DFT results

| Crystal | Space group | Case | Method | Remark | Result | measured |
|---|---|---|---|---|---|---|
| La2TaNbN4O2 | Pm | - | HSE06 | - | volume per atom 13.3 A^3/atom | - |
| ScInB2N4 | No. 156 | - | LDA | - | hole eff. mass (directional harmonic avg.) 0.665 mₑ | - |
| Y3Ni3Sn | Cmcm | - | MACE-MPA-0 (machine-learned potential) | - | modulus of rigidity (Hill average) 29.23 GPa; VRH Young's modulus 78.40 GPa; Poisson's ratio from the Hill-averaged bulk and shear moduli 0.341; longitudinal sound speed in the polycrystalline material 4.308 km/s; transverse wave speed cT in a polycrystalline solid 2.115 km/s; Debye temperature (elastic) 258.8 K | - |
| Zn3Li2Ce | No. 191 | - | MACE-MPA-0 (machine-learned potential) | - | lowest q = 0 optical phonon frequency ν_opt (minus sign if imaginary) 70.75 cm⁻¹ | - |
| CuScZr | No. 129 | - | SevenNet-l3i5 (machine-learned potential) | - | elastic stiffness coefficient c44 36.60 GPa; Poisson's ratio from the Hill-averaged bulk and shear moduli 0.331; longitudinal sound speed in the polycrystalline material 4.589 km/s; transverse wave speed cT in a polycrystalline solid 2.304 km/s; Debye temperature (elastic) 285.7 K | - |
| GeSb6S10 | R-3m | +3% biaxial strain in the (0001) plane | r²SCAN+rVV10 | - | volume per atom 24.4 A^3/atom | - |
| YSbSe3 | No. 9 | - | PBEsol | doubtful: the gap is so narrow that the bands may be inverted | hole eff. mass (directional harmonic avg.) 0.499 mₑ | - |
| Au2HgSiSeTe3 | P1 | - | vdW-DF-cx | doubtful: the gap is so narrow that the bands may be inverted | hole eff. mass (directional harmonic avg.) 0.385 mₑ | - |
| MoSeTe | No. 156 | on the lattice of MnSeTe | PBEsol+DMFT | - | highest long-lived on-site d-electron moment in the paramagnetic (PM) phase 0.570 Bohr magnetons; maximum instantaneous local moment of a d shell 1.986 Bohr magnetons; quasiparticle mass enhancement 1.439 | - |
| CoNiCu9Al | P3m1 | - | PBEsol | - | formation energy per atom 0.03 eV atom⁻¹ | - |
| Ti2VSi3C6 | No. 156 | -2% uniaxial strain along [11-20] | r²SCAN | - | electronic density of states near the Fermi level (within about 0.4 eV) 0.271 states/eV per atom; energy relative to the unstrained structure 4.866 meV/atom; uniaxial tensile stress (negative in compression) -6.783 GPa | - |
| scheelite-type CaMoO4 | I41/a | - | WC | - | volume per atom 12.7 A^3/atom | volume = 12.99 Å³/atom (298 K, diffraction) |
| BI3 | No. 176 | at 4 GPa | LDA | - | hole eff. mass (directional harmonic avg.) 0.544 mₑ | - |
| Ti2YN3 | No. 139 | +2% biaxial strain in the (001) plane | PBEsol | - | volume per atom 11.4 A^3/atom | - |
| InCuIrHf | No. 216 | - | optPBE-vdW | - | theoretical electronic band gap 0.00 eV | - |
| Pd2AuTl | P42/mmc | at 2 GPa | r²SCAN | - | volume per atom 17.2 A^3/atom | - |